First-principles data

| Crystal | Symmetry | Case | Method | Remark | Result | experimental value |
|---|---|---|---|---|---|---|
| rhombohedral CdHgZr₂S₆ | No. 155 | (0001) biaxial strain, ε = +0.8% | DFT-PBEsol | doubtful | hole mass (harmonic mean over directions) 0.393 m_e | - |
| tetragonal W₂ZnAl | No. 123 | - | DFT-PBEsol | - | density of states within about 0.2 eV of the Fermi level 0.654 states/eV per atom; mean Fermi velocity 5.407 10⁵ m/s | - |
| trigonal In₂AlP₂As | No. 156 | - | DFT-PBEsol | - | volume 24.5 Å³ per atom | - |
| monoclinic Sc₅YN₆ | No. 12 | - | DFT-PBE | doubtful: it includes the strain energy of another functional's geometry | formation energy -1.87 eV per atom | - |
| orthorhombic scandium tantalate | No. 30 | [001] axis strained uniaxially by -0.8% | DFT-PBEsol | - | lowest optical phonon at the zone centre (negative if imaginary) 132.3 cm⁻¹ | - |
| rhombohedral RhCo | No. 166 | at p = 4.5 GPa | DFT-PBEsol | - | lattice constant a 2.592 Å; lattice constant c 12.43 Å; density 11.15 g/cm³; mean distance to the nearest neighbour 2.555 Å; shortest distance from Rh to its first shell of neighbours 2.555 Å; longest distance from Rh to its first shell of neighbours 2.592 Å | - |
| monoclinic SbGaSe₂Te | No. 8 | - | rev-vdW-DF2 | - | formation energy -0.26 eV per atom | - |
| cooperite (platinum(II) sulfide) | - | (001) biaxial strain, ε = +0.75% | GFN1-xTB (tight binding) | doubtful: it relaxed to a cell whose proportions differ from the given one's by over 8% | lowest optical phonon at the zone centre (negative if imaginary) 76.29 cm⁻¹ | - |
| orthorhombic Si₂GeO₆ | No. 21 | +1.6% biaxial (001) strain at constant perpendicular cell length | DFT-PBEsol | - | mean distance to the nearest neighbour 1.642 Å; shortest distance from Ge to its first shell of neighbours 1.742 Å; longest distance from Ge to its first shell of neighbours 1.742 Å | - |
| Al3Sn | I4/mmm | - | DFT-PBEsol | - | formation energy 0.13 eV per atom | - |
| orthorhombic Cu₆STe₅ | No. 25 | (001) biaxial strain, ε = +0.5% | DFT (LDA) | - | density of states within about 0.4 eV of the Fermi level 0.489 states/eV per atom | - |
| Zn2PI | P3m1 | - | PBE+D3(BJ) | - | hole mass (harmonic mean over directions) 0.252 m_e; shear modulus (Hill average) 13.71 GPa; Young's modulus (Hill average) 36.36 GPa; elastic constant C11 95.37 GPa; elastic constant C12 38.95 GPa | - |
| rhombohedral In₂NP | No. 160 | - | DFT-PBE | - | density of states within about 0.2 eV of the Fermi level 0.124 states/eV per atom | - |
| monoclinic IrNi₃Ge₂Si₂ | No. 6 | - | PET-OMat-S (machine-learned potential) | - | formation energy -0.41 eV per atom | - |
| orthorhombic Cr₂SeTe | No. 38 | - | DFT-PBEsol | - | magnetic moment 0.00 μB per atom | - |
| MgZnSe2 | P3m1 | - | HSE06@PBE | - | theoretical smallest direct gap 2.643 eV | - |
| hexagonal NbSnS₄ | No. 187 | - | rev-vdW-DF2 | - | volume 20.9 Å³ per atom | - |
| cesium hexaiodostannate double perovskite | - | - | TPSS | - | electron effective mass 0.28 electron masses | - |
| cubic BaZrO3 | Pm-3m | -3% biaxial strain in the (001) plane | DFT-PBE | - | theoretical band gap 3.10 eV | unstrained BaZrO3 (Pm-3m): band gap 5.1 eV (powder, UV-vis diffuse reflectance) |
| Ta2O5 | Pmmn | +1.5% uniaxial strain along [010] | DFT-PBEsol | - | volume 13.9 Å³ per atom | unstrained Ta2O5 (Pmmm): volume 12.73 Å³/atom (diffraction) |
| rhombohedral BaPbCl₆ | No. 166 | - | DFT-PBEsol | - | hole mass (harmonic mean over directions) 1.577 m_e | - |
| monoclinic Ti₃NiSi₄ | No. 6 | - | DFT-PBE | - | volume 14.2 Å³ per atom | - |
| rhombohedral In₂PAs | No. 166 | - | DFT-PBE | - | volume 22.5 Å³ per atom | - |
| tetragonal CrZrCN | No. 123 | - | DFT-HSE06 | - | largest spin moment on one atom 2.473 μB | - |
| SrAl2TiO6 | P4/mmm | on the lattice of SrAl2HfO6 | DFT-PBE | - | electron effective mass 0.96 electron masses | - |
| orthorhombic BaYNiO₄ | No. 62 | - | PBE+U | - | theoretical gap between filled and empty bands at the mesh's k-points, which can be wider than the band gap (0 if under 0.1 eV) 0.00 eV | - |
| hexagonal MoPtS₄ | No. 187 | with the lattice vectors of MoPtSe₄ | DFT-r2SCAN | - | density of states within about 0.2 eV of the Fermi level 0.461 states/eV per atom | - |
| In3NAsSb | P3m1 | at 0.5 GPa | SevenNet-l3i5 (machine-learned potential) | - | volume 26.2 Å³ per atom | - |
| InBSb2 | R3m | at 4.5 GPa | DFT-r2SCAN | - | change in volume -6.910 % | - |
| tetragonal Mn₆AgZnN₂ | No. 123 | [100] axis strained uniaxially by +1.6% | DFT-PBEsol | - | lattice constant c 7.674 Å; density 8.022 g/cm³; mean distance to the nearest neighbour 2.042 Å; shortest distance from Mn to its first shell of neighbours 1.877 Å; longest distance from Mn to its first shell of neighbours 1.939 Å; mean transverse strain -0.456 % | - |
| tetragonal barium iron niobate | No. 123 | (001) biaxial strain, ε = -3% | DFT-PBE | - | density of states within about 0.2 eV of the Fermi level 0.212 states/eV per atom; spin polarisation near the Fermi level -48.63 %; largest spin moment on one atom 3.247 μB; mean in-plane stress, positive in tension -8.546 GPa | - |
| monoclinic In₆PAs₅ | No. 6 | [001]–[100] shear strain: +3% | DFT-r2SCAN | - | theoretical smallest direct gap 0.156 eV | - |